Calculated properties

Within LDA, In2AlPAs2 in No. 8 is found to have a shortest interatomic distance of 2.348 Å.
The (0001) surface of corundum V2O3 in R-3c (4.7 Å film) was studied in optB88-vdW, where its DOS near E_F (about ±0.2 eV) equals 0.655 states/eV per atom, its near-E_F spin polarization equals 87.59 % and its highest spin magnetic moment among all atomic sites equals 2.126 μ_B.
Within LDA, a sheet of r-BN in R3m (4 layers) is found to have a calculated minimum vertical band gap of 4.090 eV. In experiments on BN (hexagonal (h-BN), P63/mmc), the smallest direct gap is 6.45 eV (film, doped, 300 K, photocurrent excitation spectroscopy).
YSbI6 in No. 146 was studied in HSE06@PBE, where its calculated electronic band gap equals 3.36 eV.
Within PET-OMat-S (machine-learned potential), ordered Hf0.5Ti0.5Si2 in No. 22 is found to have a heat of formation of -0.48 eV atom⁻¹.
Within rSCAN, the (001) surface of K2MnF4 in I4/mmm (19.7 Å film) is found to have a highest spin magnetic moment among all atomic sites of 4.506 μ_B.
the mercury telluride(10-10) surface in No. 154 (9.6 Å thick) was studied in HSE06@PBE, where its EA equals 3.93 eV. When HgTe (F-43m) is measured, the electron affinity is 5.5 eV.
A 2D form of MoTeSe in No. 12 (2 layers thick) was studied in HSE06@PBE, where its ionization potential (IP) equals 5.03 eV.
Within PBE, a 2D form of Al5GaSe4S2 is found to have a heat of formation of -0.74 eV atom⁻¹.
the t-hafnia(100) surface (14.1 Å thick) was studied in HSE06@PBE, where its ionization potential (IP) equals 6.84 eV.
Within r²SCAN, a thin (11-20)-oriented layer of indium nitride (about 7 Å thick, with aluminum in place of the outermost indium) is found to have an ionization potential (IP) of 5.70 eV.
Within rev-vdW-DF2, a 2D form of TaSnS4 in No. 10 (1 layer thick) is found to have a calculated electronic band gap of 0.00 eV.
Within WC, the tantala(010) surface in No. 65 (6.5 Å thick) (remark: doubtful: it includes the strain energy of another functional's geometry) is found to have a surface energy per unit area of 0.82 J m-2.
Within PW91, the titanium nitride(001) surface (19.1 Å thick) (remark: doubtful: it includes the strain energy of another functional's geometry) is found to have a surface energy per unit area of 1.27 J m-2.
Within PET-OMAD-S (machine-learned potential), the (010) surface of TiMo2 in Fmmm (6.9 Å film) is found to have a surface energy per unit area of 2.59 J m-2.
A neutral Si vacancy (site 2 of 5) in SnSi5C6 in P3m1 (48-atom cell, from the pure elements) was studied in MACE-MPA-0 (machine-learned potential), where its formation enthalpy equals 5.81 eV.